DFT results

BiPd (P63/mmc); PBE; density 11.29 g/cm³; mean distance to the nearest neighbour 2.875 Å; lattice constant a 4.318 Å; lattice constant c 5.744 Å; shortest distance from Pd to another atom 2.872 Å; vs measured: density = 11.88 g/cm³ (sobolevskite, X-ray density), a = 4.23, c = 5.69 Å (sobolevskite)
pyrite-type HAlO2; PBEsol; density 3.682 g/cm³; mean distance to the nearest neighbour 1.379 Å; lattice constant a 4.765 Å; mean distance from the Al site to its 6 nearest neighbours 1.954 Å; vs measured: HAlO2 (diaspore, Pnma): density = 3.44 g/cm³ (298 K)
atokite (Pd3Sn); PBEsol; density 11.58 g/cm³; mean distance to the nearest neighbour 2.810 Å; lattice constant a 3.975 Å; mean distance from the Pd site to its 12 nearest neighbours 2.810 Å; vs measured: a = 3.967 Å (diffraction)
trigonal Cr2WHfN4 (No. 156); PBEsol (remark: doubtful); density 11.60 g/cm³; mean distance to the nearest neighbour 2.082 Å; lattice constant a 2.811 Å; lattice constant c 21.87 Å; mean distance from the Hf site to its 6 nearest neighbours 2.282 Å
orthorhombic ordered Ti0.25Zr0.5Hf0.25Si (No. 25); PBEsol; density 6.428 g/cm³; mean distance to the nearest neighbour 2.652 Å; lattice constant a 3.757 Å; lattice constant b 7.517 Å; lattice constant c 4.767 Å; mean distance from the Hf site to its 10 nearest neighbours 2.831 Å
zinc-blende MnN, (110) biaxial strain, ε = +1%; PBEsol; density 6.141 g/cm³; mean distance to the nearest neighbour 1.819 Å; shortest distance from N to its first shell of neighbours 1.819 Å; longest distance from N to its first shell of neighbours 1.827 Å; strain normal to the (110) plane -1.769 %
trigonal TaTiAl10 (No. 149); PBEsol; density 4.307 g/cm³; mean distance to the nearest neighbour 2.785 Å; lattice constant a 4.974 Å; lattice constant c 8.973 Å; mean distance from the Ta site to its 12 nearest neighbours 2.828 Å
cubic RuTe2; PBEsol; density 9.127 g/cm³; mean distance to the nearest neighbour 2.638 Å; lattice constant a 6.377 Å; mean distance from the Te site to its 4 nearest neighbours 2.686 Å; vs measured: density = 9.066 g/cm³ (pyrite), a = 6.403 Å (pyrite)